With r²SCAN+U+rVV10, we obtain for copper cobalt oxide (CuCoO₂) in P6₃/mmc, No. 194 a shear modulus of 78 GPa and a Young's modulus of 209 GPa.

Calculations on the (211) surface of NiZnGa4 in I4/mcm (no spin) with RPBE yield a work function of 4.04 eV.

Calculations on AlSb₂₄As₇S₄₈ in Cm, No. 8 with r²SCAN+D4 yield a shear modulus of 14 GPa and a Young's modulus of 35 GPa.

Calculations on interstitial K in In2Si2O7 in C2/m with r²SCAN, against HSE06's band edges yield a defect's donor level, below the conduction-band bottom of 0.80 eV and a defect's deepest level, from the nearer band edge of 0.80 eV.

Calculations on zinc gallium aluminum oxide (ZnGaAlO₄) in Imma, No. 74 with DFT (r2SCAN) yield a volume of 9.9 Å³/atom.

With DFT (r2SCAN), we obtain for palladium zirconium nitride (PdZr₂₃N₁₂) in Pmm2, No. 25 (NSP calculation) a density of 6.82 g/cm³, a cohesive energy of 6.65 eV/atom and a states at Fermi level of 0.489 per eV per atom.

Experiment gives ZrFe6Ge6 (P6/mmm) a volume of 13.59 Å³/atom (diffraction). Calculations on ZrFe6Ge6 in P6/mmm with DFT (r2SCAN) yield a volume of 13.9 Å³/atom.

With r²SCAN+rVV10, we obtain for silver platinum iridium selenide (Ag₂Pt₃IrSe₈) in R3̄m, No. 166 a bulk modulus of 94 GPa.